DFT results

L10 PtZn
functional: GGA-PBEsol
K0: 205 GPa

tetragonal Co9Ge4B2 in I-42m, no. 121
functional: r²SCAN
K0: 207 GPa

tetragonal CrFe3As4 in P-42m, no. 111
functional: r²SCAN
K0: 18 GPa

tetragonal TaW4 in I4/mmm, no. 139
functional: r²SCAN
K0: 295 GPa

GaAl12 in P-1
functional: r²SCAN
K0: 90 GPa

orthorhombic TaCoNi2 in Pmmn, no. 59
functional: r²SCAN
K0: 231 GPa

tetragonal HfPt5Si in P4/mmm, no. 123
functional: r²SCAN
K0: 233 GPa

cubic Cs2AgYCl6 in Fm-3m, no. 225
functional: r²SCAN+rVV10
K0: 32 GPa

monoclinic TlTiS4 in P21/c, no. 14
functional: r²SCAN+rVV10
K0: 26 GPa

hexagonal Nb2PSe2 in P63/mmc, no. 194
functional: GGA-PBEsol
K0: 64 GPa

rhombohedral Sn2SbTe in R-3m, no. 166
functional: r²SCAN+rVV10
K0: 33 GPa

SrPtO3 in Cmcm
functional: r²SCAN
K0: 163 GPa

NaZr6Ni3As7 in P-6m2
functional: r²SCAN
K0: 98 GPa

tetragonal Sr3AcMnFeTi2O12 in I41/amd, no. 141
functional: r²SCAN
K0: 181 GPa

monoclinic LaSe2 in P21/c, no. 14
functional: r²SCAN+rVV10
K0: 68 GPa

BeAl2SnAs4 in I-4
functional: r²SCAN+rVV10
K0: 74 GPa

HgMo3Te3 in P63/m
functional: r²SCAN
K0: 18 GPa

monoclinic NaPb2BiS4 in P2/m, no. 10
functional: r²SCAN+rVV10
K0: 58 GPa

PbCl2-type SnCl2
functional: r²SCAN+rVV10
K0: 21 GPa
observed: bulk modulus = 31 GPa (powder, high-pressure XRD equation of state)

monoclinic CuCo3Si4O10Cl3 in Cm, no. 8
functional: r²SCAN+U+rVV10
K0: 60 GPa

Ta3CdP2S2 in P-62m
functional: r²SCAN
K0: 100 GPa

hexagonal Rb4Sc3O6 in P-62m, no. 189
functional: r²SCAN+rVV10
K0: 25 GPa

monoclinic (COS)(CO2)8 in Cm, no. 8
functional: r²SCAN+D3
K0: 8 GPa

Nb5GaGe3 in P63/mcm
functional: r²SCAN
K0: 182 GPa